Experiment gives NbO2 (I41/a) at ambient pressure a volume of 11.59 Å³/atom (diffraction). Calculations on rutile niobium dioxide (under 6 GPa pressure) with PBE yield a mean atomic volume of 12.0 Å^3/atom.
With PBE, we obtain for Ti2InC [P63/mmc] (+2.25% uniaxial strain along [11-20]) a D(E) averaged from about 0.2 eV below to about 0.2 eV above EF of 0.314 states/eV per atom, a strain energy per atom of 6.090 meV per atom and an axial stress under uniaxial loading (tensile positive) of 5.587 GPa.
With PBE+D3(BJ), we obtain for LiInPI [R3m] an electron effective mass m* of 0.38 m0.
Experimentally, unstrained Na3PaF8 (tetragonal, I4/mmm) has a = 5.487, c = 10.89 Å. With r2SCAN, we obtain for sodium octafluoroprotactinate(V) [I4/mmm] (-1.2% [001] uniaxial strain) a cell length a of 5.434 Å, a cell length c of 10.69 Å, a density of 4.756 g cm⁻³, a mean NN distance of 2.252 Å, a distance from protactinium to the closest atom in its first coordination shell of 2.206 Å and a maximum distance from Pa to its first-shell neighbors of 2.206 Å.
Calculations on AgGa₂As₂ [Cmmm] with PET-OMat-S (machine-learned potential) yield a wavenumber of the lowest-lying optical phonon at the Brillouin zone centre (negative if imaginary) of -42.41 cm-1.
Calculations on Ge₂SbAsTe₅ [P3m1] with rev-vdW-DF2 yield a cell length a of 4.213 Å, a cell length c of 16.89 Å, a density of 6.269 g cm⁻³, a mean NN distance of 2.957 Å, a distance from antimony to the closest atom in its first coordination shell of 3.005 Å and a maximum distance from Sb to its first-shell neighbors of 3.178 Å.
In the lab, SrCu2O2 (I41/amd) shows an optical gap of 3.34 eV (at an unstated temperature, by spectroscopic ellipsometry, on a polycrystal). Calculations on SrCu2O2 [I41/amd] with revPBE+D3(BJ) yield a calculated VBM–CBM gap of 1.81 eV.
Calculations on In₃Ga [Cmmm] (-3% (100) biaxial strain) with r2SCAN (remark: doubtful) yield a mean Fermi speed of 11.56 10⁵ m/s and a strain energy per atom of 8.525 meV per atom.